Computed values

Experimentally, HgCr2S4 (Fd-3m) has a saturation moment per atom of 0.8571 μB (2 K, SQUID magnetometry). With revTPSS, we obtain for spinel mercury chromium sulfide a net moment of 0.86 μB per atom. With AM05, we obtain for CoSc2 (I4/mcm) a net moment of 0.00 μB per atom. With r2SCAN+U+rVV10, we obtain for molybdenum tribromide (MoBr3) (Pmmn) (remark: in its own antiferromagnetic order) a net moment of 0.00 μB per atom. Calculations on hübnerite (manganese(II) tungstate) with r2SCAN+D3 (remark: D3 may have made this false; in its own antiferromagnetic order) yield a net moment of 0.00 μB per atom. Calculations on siderite (FeCO3) (R-3c) with revTPSS (remark: in its own antiferromagnetic order) yield a net moment of 0.00 μB per atom. Calculations on hexavanadium tridecaoxide (V6O13) (C2/m) with vdW-DF3-opt2 (remark: in its own antiferromagnetic order) yield a net moment of 0.00 μB per atom. With vdW-DF3-opt2, we obtain for Sc3CrO6 (R-3) a net moment of 0.30 μB per atom. Calculations on In2Eu3P4 (Pnnm) with rVV10 yield a net moment of 2.32 μB per atom. Calculations on hauerite (manganese disulfide) with rVV10 yield a net moment of 0.33 μB per atom. Calculations on CsCl-type PdLu with HSEsol yield a net moment of 0.00 μB per atom. Calculations on delafossite CrPdO2 with rVV10 (remark: in its own antiferromagnetic order) yield a net moment of 0.00 μB per atom. Calculations on cubic urania with HSE06+D3 (remark: in its own antiferromagnetic order) yield a net moment of 0.00 μB per atom. In the lab, Ni13Nd3B2 (phase not stated) shows a saturation moment per atom of 0.381 μB (4.2 K, at 9 T). Calculations on Ni13Nd3B2 (P6/mmm) with revPBE+D3 (remark: in its own antiferromagnetic order; 4f moments left out) yield a net moment of 0.00 μB per atom. With LAK, we obtain for CsCl-type CoHf a net moment of 0.48 μB per atom. Calculations on C15 LuRh2 (Fd-3m) with HSE06+D3 yield a net moment of 0.00 μB per atom. With r2SCAN0, we obtain for Co2Sc (Fd-3m) (remark: in its own antiferromagnetic order) a net moment of 0.00 μB per atom.